Calculated properties

EAM (force field) run on tetragonal Mg3Ag13 intermetallic (P4mm) (remark: without LO-TO splitting) finished: top zone-centre optical mode = 276 cm-1
MACE-MPA-0 (machine-learned potential) run on Mg3Cd5O8 (Pm) finished: bulk elastic modulus = 92 GPa
DFT-PBEsol run on CdSn5O6 (cadmium tin oxide), 2D slab (remark: doubtful) finished: CBM depth below vacuum = 3.3 eV
PET-MAD-S 1.6 (machine-learned potential) run on monoclinic In2GaAlN4 (indium gallium aluminum nitride) (Pm), +2% [001] uniaxial strain finished: atomic volume = 13 A^3/atom
PET-OMAD-S (machine-learned potential) run on AlB2-type magnesium diboride finished: isotropic shear modulus μ (Hill approximation) = 121.8 GPa, Young's modulus (Voigt–Reuss–Hill average) = 288.7 GPa, single-crystal elastic constant C11 = 442.8 GPa, single-crystal elastic constant C12 = 77.43 GPa, single-crystal elastic constant C13 = 16.32 GPa, single-crystal elastic constant C33 = 305.4 GPa [experimental value: shear modulus 115.6 GPa (polycrystal, 295 K, resonant ultrasound spectroscopy), Young's modulus 273.5 GPa (ceramic, resonant ultrasound spectroscopy)]
DFT (LDA) run on ZrPbPBr, 2D slab finished: calculated energy band gap = 0.0 eV
rVV10 run on orthorhombic PtCoNi2B2 (platinum cobalt nickel boride) (Fmm2) finished: atomic volume = 10 A^3/atom
optB88-vdW run on In3GaTe4 (I422) (remark: doubtful: the gap is so narrow that the bands may be inverted) finished: harmonic average of the effective mass of holes over crystal directions = 0.371 m0
DFT-PBE run on rock-salt LaAs (Fm-3m) finished: isotropic shear modulus μ (Hill approximation) = 40.05 GPa, Young's modulus (Voigt–Reuss–Hill average) = 99.85 GPa, single-crystal elastic constant C11 = 150.9 GPa, single-crystal elastic constant C12 = 23.03 GPa, single-crystal elastic constant C44 = 29.01 GPa
PET-OMAD-S (machine-learned potential) run on trigonal K3NaCr2O8 (potassium sodium chromium oxide) (P-3m1), under 6 GPa pressure (remark: without LO-TO splitting) finished: top zone-centre optical mode = 1001 cm-1 [experimental value: K3NaCr2O8 (P-3m1) at ambient pressure: highest zone-centre phonon 943.5 cm⁻¹ (powder, 297 K, infrared absorption)]
DFT (LDA) run on CoPtNi6 (Pmm2) (remark: doubtful: it includes the strain energy of another functional's geometry) finished: ΔH_f = 0.0 eV/atom
vdW-DF-C09 run on orthorhombic tin selenide (Cmcm), -0.5% [100] uniaxial strain finished: m_e* = 0.18 m0
r²SCAN+rVV10 run on tetragonal strontium aluminum tantalate (P4/mmm) (remark: doubtful) finished: m_e* = 0.43 m0
PET-OMat-S (machine-learned potential) run on hexagonal PdNi3In2 intermetallic (P-6m2), -1.5% biaxial strain parallel to (0001) finished: energy relative to the unstrained structure = 6.089 meV/atom, average in-plane normal stress (+ tensile, − compressive) = -4.048 GPa
PET-OMAD-S (machine-learned potential) run on tetragonal ordered Mg0.5Zn0.5La3 (P4/mmm) finished: isotropic shear modulus μ (Hill approximation) = 11.94 GPa, Young's modulus (Voigt–Reuss–Hill average) = 32.07 GPa, single-crystal elastic constant C11 = 48.98 GPa, single-crystal elastic constant C12 = 29.52 GPa, single-crystal elastic constant C13 = 25.42 GPa, single-crystal elastic constant C33 = 48.49 GPa
MACE-MPA-0 (machine-learned potential) run on cubic potassium hexachloromolybdate(III) (Fm-3m) finished: ΔH_f = -1.6 eV/atom
DFT-PBE run on tetragonal WAl intermetallic (P4/mmm) finished: density of states within about 0.2 eV of the Fermi energy = 0.568 states/eV per atom, ⟨v_F⟩ = 7.450 10⁵ m/s
DFT (r2SCAN) run on Sb6SSe4Te4, 2D slab finished: ΔH_f = -0.2 eV/atom
DFT (r2SCAN) run on triclinic Sr6V5O15 (strontium vanadium oxide) (P1) finished: calculated lowest unoccupied minus highest occupied band energy on the Brillouin-zone sampling grid (can exceed the band gap, 0 if smaller than 0.1 eV) = 0.31 eV
DFT-PBE run on hexagonal GdZn2 intermetallic (P6/mmm), under 3 GPa pressure (remark: doubtful) finished: density of states within about 0.2 eV of the Fermi energy = 0.651 states/eV per atom
DFT (r2SCAN) run on orthorhombic TiTaAl6 intermetallic (Cmmm), +3% biaxial strain parallel to (010) finished: atomic volume = 16 A^3/atom
PBE+U run on low-temperature 4H-strontium manganite finished: atomic volume = 12 A^3/atom [experimental value: SrMnO3 (P63/mmc): volume 11.64 Å³/atom (diffraction)]
DFT-PBE run on orthorhombic TaNbMoSi6 (tantalum niobium molybdenum silicide) (P2221), ordered P2221 structure with 100% unlike-atom pairs (remark: doubtful: it includes the strain energy of another functional's geometry) finished: ΔH_f = -0.5 eV/atom
DFT-PBEsol run on TiCoGe (P-62m), +1.6% biaxial strain in the (0001) plane finished: atomic volume = 13 A^3/atom